Task: estimate the GGA-PBE result for Ta2O5 (I4/mmm) (at 1.5 GPa).
Answer: conduction-band effective mass 0.40 m0

Q: What does GGA-PBEsol give for Ba2Ag2PBi (P-6m2) (-0.75% biaxial strain in the (11-20) plane)?
A: The strain-induced change in total energy is 0.780 meV per atom and the average in-plane normal stress (+ tensile, − compressive) is -0.594 GPa.

Task: estimate the PET-OMAD-S (machine-learned potential) result for ZrTiN2 (R-3m).
Answer: atomic volume 10.5 Å³ per atom

Task: estimate the MACE-MPA-0 (machine-learned potential) result for ScNbGa2 (Pmmm).
Answer: atomic volume 17.3 Å³ per atom

Task: estimate the GGA-PBE result for MnP-type FeP (remark: doubtful: it includes the strain energy of another functional's geometry).
Answer: formation enthalpy -0.60 eV per atom
Experimentally, FeP (Pnma) has a formation enthalpy of -30 kcal/mol (298 K).

Q: What does GFN1-xTB (tight binding) give for In4GaP4As (Imm2)?
A: The lowest ω_opt(Γ) (< 0 if imaginary) is 30.50 cm-1.

Q: What does GFN1-xTB (tight binding) give for Ge2Si (P3m1)?
A: The atomic volume is 23.5 Å³ per atom.

Q: What does GGA-PBE give for CuNbWO6 (R3)?
A: The calculated lowest direct band-gap energy E_dir is 0.728 eV.

Q: What does GGA-PBE give for K6Si2O7 (P21/c) (+3% biaxial strain in the (100) plane)?
A: The strain-induced change in total energy is 6.821 meV per atom and the average in-plane normal stress (+ tensile, − compressive) is 2.133 GPa.

Q: What does GGA-PBEsol give for MnB2 (P6/mmm)?
A: The electronic DOS in a window of about ±0.4 eV centered on the Fermi energy is 0.271 states/eV per atom and the largest single-site spin moment (m_max) is 2.133 μB.
Experiment gives it an ordered moment of 2.6 μB (powder, for Mn, neutron diffraction).

Q: What does SevenNet-0 (machine-learned potential) give for TiV4Si3 (I4/mcm) (-3% biaxial strain in the (001) plane)?
A: The strain-induced change in total energy is 31.83 meV per atom and the average in-plane normal stress (+ tensile, − compressive) is -13.85 GPa.

Task: estimate the SevenNet-l3i5 (machine-learned potential) result for Li2TiF6 (P42/mnm) (-1.5% uniaxial strain along [100], other dimensions held).
Answer: strain-induced change in total energy 0.644 meV per atom and axial stress under uniaxial loading (tensile positive) -1.237 GPa